Computed values

HSE06 run on Bi2GeS4 [R-3m, No. 166] finished: theoretical min. direct gap = 1.14 eV, theoretical energy gap including spin-orbit interaction = 0.66 eV
HSE06 run on KBaP3O9 [P-1, No. 2] finished: theoretical min. direct gap = 7.48 eV
HSE06 run on Ba3In2O6 [I4/mmm, No. 139] finished: theoretical min. direct gap = 2.89 eV, volumetric mass density = 6.44 g/cm³, formation energy ΔEcp relative to the most competing phases = -7 meV/atom
HSE06 run on Cs2WS4 [Pnma, No. 62] finished: theoretical min. direct gap = 3.00 eV
HSE06 run on hexagonal CrSi2 finished: theoretical min. direct gap = 1.61 eV; vs experiment: smallest direct gap 0.67 eV (optical absorption)
HSE06 run on SrAg2MnV2O8 [C2/c, No. 15] finished: theoretical min. direct gap = 3.32 eV, volumetric mass density = 5.08 g/cm³
HSE06 run on SrSi7N10 [Pc, No. 7] finished: theoretical min. direct gap = 5.58 eV, theoretical energy gap including spin-orbit interaction = 5.35 eV
HSE06 run on K2NiF4-type K2CoF4 finished: theoretical min. direct gap = 5.09 eV, volumetric mass density = 3.22 g/cm³, formation energy ΔEcp relative to the most competing phases = -4 meV/atom; vs experiment: density 3.22 g/cm³
HSE06 run on Sr2YSbO6 [P2_1/c, No. 14] finished: theoretical min. direct gap = 5.85 eV
HSE06 run on stannite Cu2ZnSiTe4 finished: theoretical min. direct gap = 1.16 eV; vs experiment: band gap 1.47 eV (stannite, 300 K, direct)
LAK run on BaBe2P2 [I4/mmm, No. 139] finished: theoretical min. direct gap = 0.71 eV, theoretical energy gap including spin-orbit interaction = 0.57 eV
HSE06 run on Cs2AgMnCl6 [I4/mmm] finished: theoretical min. direct gap = 1.41 eV, volumetric mass density = 3.64 g/cm³, formation energy ΔEcp relative to the most competing phases = 0 meV/atom
HSE06 run on Cd5OS4 [P2_1, No. 4] finished: theoretical min. direct gap = 1.91 eV, theoretical energy gap including spin-orbit interaction = 1.89 eV
HSE06 run on Pt2Sc2O7 [Fd-3m, No. 227] finished: theoretical min. direct gap = 4.06 eV
HSE06 run on ferroelectric LiTaO3 [R3c] finished: theoretical min. direct gap = 5.46 eV, theoretical energy gap including spin-orbit interaction = 5.31 eV; vs experiment: smallest direct gap 4.9 eV (298 K), band gap 4.8 eV (powder, UV-vis diffuse reflectance)
r2SCAN+rVV10 run on HgGa4As4Se [R3m, No. 160] finished: theoretical min. direct gap = 0.56 eV
HSE06 run on orthorhombic CaZrO3 finished: theoretical min. direct gap = 5.68 eV, volumetric mass density = 4.64 g/cm³, formation energy ΔEcp relative to the most competing phases = -20 meV/atom; vs experiment: density 4.621 g/cm³ (perovskite type, X-ray cell volume)
HSE06 run on Zn2Al2S5 [P21] finished: theoretical min. direct gap = 4.31 eV
HSE06 run on GdV2O4 [Pnma, No. 62] finished: theoretical min. direct gap = 1.66 eV, volumetric mass density = 6.96 g/cm³, formation energy ΔEcp relative to the most competing phases = 56 meV/atom
HSE06 run on Na3Ca3AlAs4 [P6_3mc, No. 186] finished: theoretical min. direct gap = 1.59 eV
HSE06 run on Y2MoO6 [I-42m, No. 121] finished: theoretical min. direct gap = 5.24 eV
HSE06 run on Ag2AlBS4 [I-4, No. 82] finished: theoretical min. direct gap = 3.41 eV, theoretical energy gap including spin-orbit interaction = 3.22 eV
HSE06 run on CuNbO3F [P-1, No. 2] finished: theoretical min. direct gap = 4.20 eV
HSE06 run on Ca4Se3Cl2 [C2/m, No. 12] finished: theoretical min. direct gap = 4.03 eV
r2SCAN run on BiF3 [Pnma, No. 62] finished: theoretical min. direct gap = 5.42 eV
r2SCAN run on 2H-NbS2 finished: theoretical min. direct gap = 0.30 eV
HSE06 run on LiBH3 [C2/m, No. 12] finished: theoretical min. direct gap = 6.53 eV
HSE06 run on MgBeSe2 [Pna2_1, No. 33] finished: theoretical min. direct gap = 4.12 eV
r2SCAN+U run on TiVO4 [P-1, No. 2] finished: theoretical min. direct gap = 1.18 eV
HSE06 run on RbBiO2 [C2/c, No. 15] finished: theoretical min. direct gap = 3.05 eV
r2SCAN+rVV10 run on AgCdGaTe3 [Cm] finished: theoretical min. direct gap = 0.30 eV
HSE06 run on Li2BiSe3 [P-1, No. 2] finished: theoretical min. direct gap = 1.54 eV, theoretical energy gap including spin-orbit interaction = 1.21 eV